Computed values

formula & space group & system & method & remark & result & observed \\
\hline
Hf₃SeS₂ & Cmcm & - & LAK & doubtful: it includes the strain energy of another functional's geometry & enthalpy of formation -1.25 eV per atom & - \\
Ga3GeSe2 & Immm & - & DFT (PBEsol) & - & wavenumber of the lowest-lying optical phonon at the Brillouin zone centre (negative if imaginary) 50.73 cm^-1 & - \\
Al₄NPAs₂ & P-42m & -1% biaxial strain in the (001) plane & r2SCAN meta-GGA & - & average volume per atom 18.2 A^3/atom & - \\
stannite HgCu₂GeS₄ & - & +1% biaxial strain in the (110) plane & DFT (PBEsol) & - & average volume per atom 19.7 A^3/atom & unstrained HgCu2GeS4 (I-42m): volume = 19.84 Å³/atom (diffraction) \\
CuFe₃ & P6₃/mmc & - & r2SCAN meta-GGA & without LO-TO splitting & highest-frequency Γ mode without LO–TO splitting 281 cm^-1 & - \\
InAlSSe₂ & Cc & - & r2SCAN meta-GGA & - & ρ_calc 4.144 g/cm³; avg. NN distance rNN 2.327 angstrom; unit-cell edge length a 6.916 angstrom; lattice parameter b 11.85 angstrom; cell parameter along the c axis 6.902 angstrom; β (conventional cell) 110.0 ° & - \\
Zn3CdSn8 & Pm-3m & - & r²SCAN+SOC & - & average volume per atom 25.8 A^3/atom & - \\
ordered FeTaTe₂.₅Se₀.₅ & Pm & - & r²SCAN+D3(BJ) & - & enthalpy of formation -0.35 eV per atom & - \\
MoSe₃ & Imma & - & DFT-LDA & without LO-TO splitting & highest-frequency Γ mode without LO–TO splitting 287 cm^-1 & - \\
Ga₂Ni₄LaY & P-6m2 & - & HISS+SOC & - & computed band gap 0.00 eV & - \\
Al₃Cu₂PtRu₂ & Cmm2 & - & DFT (PBEsol) & - & ρ_calc 9.387 g/cm³; avg. NN distance rNN 2.533 angstrom; unit-cell edge length a 5.319 angstrom; lattice parameter b 7.462 angstrom; cell parameter along the c axis 5.396 angstrom; average distance from the Ru site to its 12 nearest neighbors 2.677 angstrom & - \\
w-BAs & - & - & DFT-LDA & - & computed band gap 1.05 eV & BAs (zincblende, F-43m): band gap = 1.82 eV \\
ScPdSn & F-43m & - & HSE06 hybrid DFT & - & average volume per atom 21.5 A^3/atom & - \\
ThNa₂Br₆ & P-31m & - & HSE06+D3(BJ) & - & average volume per atom 31.4 A^3/atom & - \\
HfZr2C3 & P3m1 & - & SevenNet-l3i5 (machine-learned potential) & without LO-TO splitting & highest-frequency Γ mode without LO–TO splitting 571 cm^-1 & - \\
Ti₂CuRu & Fm-3m & - & r2SCAN meta-GGA & - & ρ_calc 7.497 g/cm³; avg. NN distance rNN 2.656 angstrom; unit-cell edge length a 6.133 angstrom; average distance from the Ti site to its 8 nearest neighbors 2.656 angstrom & - \\
TiSi & P4/mmm & - & OFR2 & - & enthalpy of formation 0.07 eV per atom & TiSi (Pnma): formation enthalpy = -39.2 kcal/mol, or -0.85 eV/atom (298 K) \\
PdIrGe₄ & P4/mmm & - & DFT (PBEsol) & - & N(E) within ~0.2 eV of EF 0.303 states/eV per atom & - \\
SnCd₃Te₄ & R-3m & - & DFT (PBEsol) & without LO-TO splitting & highest-frequency Γ mode without LO–TO splitting 144 cm^-1 & - \\
ZnLa₂O₄ & I4/mmm & - & PET-OMat-S (machine-learned potential) & - & elastic tensor component C44 32.60 GPa; ν (Hill average) 0.321; polycrystalline longitudinal elastic wave velocity vl 5.380 km s⁻¹; S-wave velocity of the polycrystalline material 2.762 km s⁻¹; elastic Debye temperature θD 374.3 K & - \\
CsLiHgF6 & P312 & - & DFT-LDA & - & average volume per atom 17.1 A^3/atom & - \\
Au₂YSi₂ & I4/mmm & on the lattice of YFe2Si2 & DFT-LDA & - & N(E) within ~0.2 eV of EF 0.209 states/eV per atom & - \\
AlInCa & P-62m & - & HSEsol & doubtful & N(E) within ~0.2 eV of EF 0.312 states/eV per atom & - \\
CaSiO₂S & P4mm & - & DFT-LDA & doubtful & harmonic mean of the directional hole effective masses 1.175 m0 & - \\
GaSr₂Ba & P4mm & - & r2SCAN meta-GGA & - & enthalpy of formation -0.22 eV per atom & - \\
Ta2CuAl & I4/mmm & - & MS-B86bl & - & computed band gap 0.00 eV & - \\
PbSn₂Si₅ & Cm & - & TASK & doubtful & average electron effective mass 0.14 m0 & - \\
Hg5S2SeTe2 & R3m & - & Stillinger-Weber (force field) & - & average volume per atom 28.8 A^3/atom & - \\
Ca6Se3O2 & C2/m & +1% biaxial strain in the (001) plane, other dimensions held & LAK & - & computed band gap 0.58 eV & - \\
WSSe & R3m & - & GFN1-xTB (tight binding) & doubtful: it relaxed to a cell whose proportions differ from the given one's by over 8% & average volume per atom 17.5 A^3/atom & - \\
RhRuFeGe & F-43m & - & PBEsol+SOC & - & magnetic moment per atom 1.06 μB per atom & - \\
ordered CsNi₂Se₁.₅S₀.₅ & Amm2 & - & r2SCAN meta-GGA & - & average volume per atom 22.3 A^3/atom & - \\